DFT results

| compound | symmetry | system | functional | remark | result | measured |
|---|---|---|---|---|---|---|
| SiZrO$_{4}$ | R$\bar{3}$m | - | PBE | doubtful | electron effective mass 1.11 m₀ | - |
| BaNiOSe | Cmcm | uniaxial strain ∥ [100]: -0.5% | PBE | - | V/N 20.5 Å³ per atom | - |
| MgGeN$_{2}$ | R3m | - | HSE06 | - | computed E$_{g}$^dir 1.250 eV | MgGeN2 (Pna21): band gap = 4.28 eV (film, optical transmittance) |
| SnCuO2 | P4mm | at 3 GPa | LDA (VWN) | - | density of electronic states g(E) within roughly 0.2 eV on either side of the Fermi level 0.476 states/eV per atom; mean Fermi velocity ⟨v$_{F}$⟩ 3.310 10⁵ m/s | - |
| Ga$_{2}$MnSi | Fm$\bar{3}$m | with the lattice vectors of Ni$_{2}$MnSi | PBEsol | - | average nearest-neighbor distance 2.433 Å; average distance from the Ga site to its 8 nearest neighbors 2.433 Å | - |
| perovskite Ti$_{3}$AlN | - | P = 1.5 GPa | PET-MAD-S 1.6 (machine-learned potential) | - | V/N 13.8 Å³ per atom | - |
| Ti$_{2}$SiGe | P$\bar{6}$m2 | +2% (11$\bar{2}$0) biaxial strain, out-of-plane dimension fixed | PBEsol | - | computed VBM–CBM gap 0.00 eV | - |
| rock-salt LaAs | Fm-3m | - | RPBE | - | bulk modulus B 61 GPa | bulk modulus = 92 GPa |
| CaPtGa | Pnma | uniaxial strain ∥ [100]: +2% | PET-OMat-S (machine-learned potential) | - | E$_{strained}$ − E$_{unstrained}$ 1.902 meV atom⁻¹; stress along the uniaxial loading direction (positive for tension) 1.455 GPa | - |
| HfZr$_{2}$TaS$_{8}$ | P2/m | with the lattice vectors of HfZr$_{2}$TaSe$_{8}$ | PBE+D3(BJ) | - | density of electronic states g(E) within roughly 0.4 eV on either side of the Fermi level 0.276 states/eV per atom | - |
| CdHg$_{2}$Zn$_{2}$Te$_{5}$ | Imm2 | [100] axis strained by +2.25%, remaining dimensions unchanged | PET-OMAD-S+D3(BJ) (machine-learned potential) | - | E$_{strained}$ − E$_{unstrained}$ 3.404 meV atom⁻¹; stress along the uniaxial loading direction (positive for tension) 1.565 GPa | - |
| K$_{2}$Zn$_{3}$P$_{2}$I$_{2}$ | Ima2 | - | PBEsol | doubtful: it includes the strain energy of another functional's geometry | formation energy from the elements -0.63 eV atom⁻¹ | - |